First-principles data

1. orthorhombic HfZr6In [Cmmm, orthorhombic], ordered P4/mmm structure: r2SCAN meta-GGA volume 22.9 A^3/atom
2. orthorhombic ordered Cs2AuAs0.5Sb0.5 [Amm2, orthorhombic]: PET-OMat-S (machine-learned potential) compression modulus 14 GPa
3. tetragonal LaScSb [I4/mmm, tetragonal]: optB86b-vdW+U electronic density of states near the Fermi level (within about 0.2 eV) 1.470 states/eV per atom
4. triclinic C8H16N2O8S2 [P-1, triclinic]: rVV10 (remark: doubtful) CBM effective mass 3.70 m_0
5. monoclinic AgCrP2S6 [P2/c, monoclinic], -1.2% uniaxial strain parallel to [001]: r2SCAN+rVV10 (remark: not the ground state) cell length a 6.757 Å, b lattice parameter 10.61 Å, unit-cell edge length c 5.843 Å, ρ 3.411 g/cm^3, average distance from each atom to its closest neighbor 2.120 Å, shortest center-to-vertex distance in the Cr coordination polyhedron 2.412 Å; vs experimental value: AgCrP2S6 (P2/c): a = 6.745, b = 10.632 Å (powder, X-ray diffraction, on the paper's own axes)
6. GePbC [I-4m2]: PET-OMAD-S (machine-learned potential) volume 19.5 A^3/atom
7. rhombohedral Sc4CoAu2Ga [R-3m, rhombohedral]: HSE06 hybrid DFT theoretical band gap 0.00 eV
8. SrPbO3 [R-3c]: HSE06 hybrid DFT theoretical band gap 1.23 eV; vs experimental value: SrPbO3 (Pnma): band gap = 1.76 eV (optical)